Calculated properties

Crystal & Symmetry & Case & Method & Result & experiment \\
\hline
Hf$_3$P$_2$S$_3$ & P$\bar{6}$2m, #189 & at the lattice parameters of Hf$_3$As$_2$S$_3$ & DFT-PBE & ⟨d$_{NN}$⟩ 2.586 Å; average of the 6 shortest interatomic distances from the P site 2.865 Å & - \\
NiCoSi & Amm2, #38 & at the lattice parameters of PtNiSi & DFT (LDA) & total magnetic moment per atom 0.26 μ_B/atom & - \\
Ga$_3$In$_5$O$_{12}$ & P1, #1 & - & PET-OMAD-S (machine-learned potential) & cell volume per atom 11.1 Å^3/atom & - \\
AlGaInSb$_3$ & P1, #1 & P1 configuration, 62% heteroatomic pairs & DFT-PBEsol & theoretical density 5.194 g/cm³; ⟨d$_{NN}$⟩ 2.688 Å; lattice constant a 8.865 Å; unit-cell edge length b 9.898 Å; unit-cell edge length c 9.908 Å & - \\
Sr$_2$CsAsI$_2$ & P$\bar{6}$m2, #187 & - & GW (G0W0 from LDA) & calculated E$_{gap}$ 1.05 eV & - \\
CuAuCsCl$_3$ & Ama2, #40 & -0.8% uniaxial deformation along [100] & DFT-PBE & lattice constant a 5.886 Å; unit-cell edge length b 14.05 Å; unit-cell edge length c 9.239 Å; theoretical density 4.345 g/cm³; ⟨d$_{NN}$⟩ 2.547 Å; distance from copper to the closest atom in its first coordination shell 2.264 Å & - \\
GaInZnTe$_4$ & C2, #5 & - & PET-OMat-S (machine-learned potential) & cell volume per atom 33.3 Å^3/atom & - \\
NbTaAs$_2$ & Imm2, #44 & (100) plane strained biaxially by +1.6% & DFT-PBEsol & cell volume per atom 17.4 Å^3/atom & - \\
Ga$_3$In$_5$ & C2/m, #12 & - & DFT (LDA) & ΔH$_f$ 0.07 eV atom⁻¹ & - \\
Ni$_6$RhLa$_4$Sb$_6$ & Im$\bar{3}$m, #229 & - & DFT-PBE & cell volume per atom 20.6 Å^3/atom & - \\
Fe$_5$Li$_4$Sb$_3$O$_{16}$ & P1, #1 & - & DFT (r2SCAN) & total magnetic moment per atom 0.18 μ_B/atom & - \\
RuMo & P4/mmm, #123 & - & LDA (VWN) & average DOS within approximately ±0.2 eV of the Fermi level 1.084 states/eV per atom; mean Fermi velocity ⟨v$_F$⟩ 5.903 10⁵ m/s & - \\
Sn$_3$ZrSe$_8$ & P$\bar{3}$m1, #164 & (0001) plane strained biaxially by -0.75% & rVV10 & strain perpendicular to the (0001) plane 0.774 % & - \\
CaSnPbCl6 & P312 & +1.2% biaxial strain in the (0001) plane & revTPSS & calculated lowest direct bandgap 2.993 eV & - \\
rock salt argentous fluoride & - & (110) plane strained biaxially by +1% & MACE-MPA-0 (machine-learned potential) & cell volume per atom 16.0 Å^3/atom & unstrained AgF (Fm-3m): volume = 14.89 Å³/atom (diffraction) \\
InGa2AlO6 & R3 & +0.5% biaxial strain in the (0001) plane & DFT-PBE & strain perpendicular to the (0001) plane -0.347 % & - \\
Pb2CoZnSe4 & P4/mmm & - & DFT-PBEsol & cell volume per atom 27.5 Å^3/atom & - \\
Pt$_3$SnSSe$_7$ & P3m1, #156 & +2.4% biaxial strain in (0001), no Poisson relaxation & GFN1-xTB (tight binding) & average DOS within approximately ±0.4 eV of the Fermi level 0.443 states/eV per atom; elastic strain energy 13.23 meV per atom; half-trace of the in-plane stress tensor (compression negative) 4.486 GPa & - \\
Sr2HfTiO6 & Amm2 & +3% biaxial strain in the (001) plane & DFT (r2SCAN) & cell volume per atom 13.6 Å^3/atom & - \\
Ni$_2$CaSe$_4$ & Fd$\bar{3}$m, #227 & - & DFT-PBE & average DOS within approximately ±0.4 eV of the Fermi level 0.720 states/eV per atom; spin polarization near the Fermi level 31.14 %; maximum local spin moment 0.531 μ_B & - \\
TiZr$_4$N$_5$ & R$\bar{3}$m, #166 & - & DFT-PBEsol & average DOS within approximately ±0.2 eV of the Fermi level 0.346 states/eV per atom & - \\
wurtzite gallium monoarsenide & P6$_3$mc, #186 & - & hybrid DFT (HSE06) & calculated E$_{gap}$ 1.01 eV & GaAs (sphalerite, F-43m): band gap = 1.43 eV (at Γ) \\
TiGeO$_4$ & Cmmm, #65 & under 5 GPa pressure & DFT-PBEsol & lattice constant a 6.348 Å; unit-cell edge length b 6.375 Å; unit-cell edge length c 2.882 Å; theoretical density 5.254 g/cm³; ⟨d$_{NN}$⟩ 1.899 Å & - \\
NbNaO$_2$ & R$\bar{3}$m, #166 & - & SCAN & average DOS within approximately ±0.2 eV of the Fermi level 0.339 states/eV per atom & - \\
BiSbSeTe$_2$ & C2/m, #12 & (100) plane strained biaxially by -3% & PBE+D3(BJ) & maximum distance from Te to its first-shell neighbors 3.041 Å; strain perpendicular to the (100) plane 3.375 % & - \\
ScNi & Pm$\bar{3}$m, #221 & (001) plane strained biaxially by +3% & DFT-PBEsol & cell volume per atom 15.7 Å^3/atom & unstrained ScNi (Pm-3m): volume = 15.94 Å³/atom (diffraction) \\
ScInZn$_4$O$_7$ & P6$_3$/mmc, #194 & (0001) plane strained biaxially by +3% & DFT-PBE & calculated E$_{gap}$ 1.14 eV & - \\
In3GaTe4 & I422 & -1.6% uniaxial strain along [001] & optB88-vdW & cell volume per atom 32.7 Å^3/atom & - \\
Ti2CoNiSi2 & Amm2 & +3% biaxial strain in the (010) plane, other dimensions held & MACE-MPA-0 (machine-learned potential) & elastic strain energy 27.56 meV per atom; half-trace of the in-plane stress tensor (compression negative) 10.49 GPa & - \\
Ta2S5 & C2/m & at 0.5 GPa & DFT-PBEsol & lattice constant a 15.07 Å; unit-cell edge length b 4.663 Å; unit-cell edge length c 4.929 Å; theoretical density 5.009 g/cm³; ⟨d$_{NN}$⟩ 2.277 Å; distance from tantalum to the closest atom in its first coordination shell 2.182 Å & - \\
W$_2$ZnMgO$_8$ & P2, #3 & - & PET-OMAD-S (machine-learned potential) & frequency of the lowest Γ-point optical mode (negative values denote imaginary frequencies) 91.67 1/cm & - \\
Ba2YTaO6 & Fm-3m & - & HSE06@PBE & calculated E$_{gap}$ 5.23 eV & band gap = 4.6 eV (powder, diffuse reflectance) \\